First-principles data

[PBEsol] triclinic Ag1 Cd1 K1 S1 Se1 (space group P-1): cell volume per atom = 26.7 Å³ per atom
[PBEsol+SOC] VMoSe3Te (space group P3m1), on the lattice of TaMoSe3Te: magnetic moment = 0.15 μ_B/atom
[PBEsol] Ni2In-type CaH2 (space group P63/mmc), initial symmetry P63/mmc: heat of formation = -0.58 eV/atom; vs expt.: CaH2 (Pnma): formation enthalpy -0.627 eV/atom
[PBEsol] monoclinic Ac1 Na1 Se1 Sr2 Te3 (space group Pm): electron effective mass m* = 0.40 mₑ